Calculated properties

- ordered Mo0.75W0.25S2 [Imm2]: r2SCAN+D3(BJ) atomic volume 17.9 Å³/atom
- Pb2SnTeSe2 [Cm]: PET-OMAD-S (machine-learned potential) atomic volume 29.3 Å³/atom
- BeCdSe2 [Pmn21]: HSE06 atomic volume 22.2 Å³/atom
- Zr3SSe5 [Cm]: r2SCAN+D3(BJ) atomic volume 25.1 Å³/atom
- CoCu [P4/nmm]: MACE-MPA-0 (machine-learned potential) atomic volume 11.5 Å³/atom
- Rh3NiB2 [C2/m]: r2SCAN atomic volume 11.3 Å³/atom
- FrAt [Pm-3m]: PBEsol atomic volume 51.0 Å³/atom
- Ta2TiMo5 [Fmmm]: r2SCAN atomic volume 16.1 Å³/atom
- LiAlSiGeO6 [P2]: rigid-ion Morse (force field) atomic volume 13.9 Å³/atom
- TaWCo3 [Cc]: PET-OMat-S (machine-learned potential) atomic volume 13.0 Å³/atom
- DyAgSn [P63mc]: CHGNet 0.3.0 (machine-learned potential) atomic volume 24.0 Å³/atom
- RbNaLiAsCl6 [R3]: HSE06 atomic volume 29.6 Å³/atom
- InGa2AlP3N [Cm]: MACE-MPA-0 (machine-learned potential) atomic volume 19.3 Å³/atom
- TiNb2Mo6 [P-31m]: TM atomic volume 16.0 Å³/atom
- In5N2P3 [Cm]: PBEsol atomic volume 20.9 Å³/atom
- Sr4Rh2Au2CN [I4/mmm]: GAM atomic volume 24.0 Å³/atom
- TaRhSi [Pnma]: PET-OMat-S (machine-learned potential) atomic volume 14.8 Å³/atom [lab value: volume = 14.51 Å³/atom (diffraction)]
- ordered Cd0.25Hg0.75Se [I-42m]: r2SCAN atomic volume 29.5 Å³/atom
- CaPdAlGe [R3m]: PET-MAD-S 1.6 (machine-learned potential) atomic volume 20.8 Å³/atom
- ScInGaCrO6 [R3]: AM05 atomic volume 11.0 Å³/atom
- In4GeSb2Se [Fmm2]: r2SCAN+D3(BJ)-ATM atomic volume 32.1 Å³/atom
- Rh4PdAl5 [P4/mmm]: SevenNet-0 (machine-learned potential) atomic volume 13.7 Å³/atom
- YScN2 [C2/m]: PET-MAD-S 1.6 (machine-learned potential) atomic volume 13.1 Å³/atom
- Fe2Ni7 [P-31m]: r2SCAN atomic volume 10.8 Å³/atom
- Cs2TlVSe4 [I-42m]: r2SCAN atomic volume 36.0 Å³/atom
- Hf2GaN [R-3m]: PET-OMat-S (machine-learned potential) atomic volume 15.6 Å³/atom
- HfTa2SiGe [Pmc21]: PET-MAD-S 1.6 (machine-learned potential) atomic volume 16.7 Å³/atom
- Co4AlSi3Ge4 [I-42m]: r2SCAN atomic volume 13.7 Å³/atom
- LaAgOSe [P4/nmm]: r2SCAN+D4 atomic volume 19.8 Å³/atom
- Al2Ga2PAs2Sb [P1]: PBEsol atomic volume 23.5 Å³/atom
- Ca2LaInSe4 [P2/m]: WC atomic volume 27.7 Å³/atom
- beta-TiCu3: PBEsol atomic volume 12.4 Å³/atom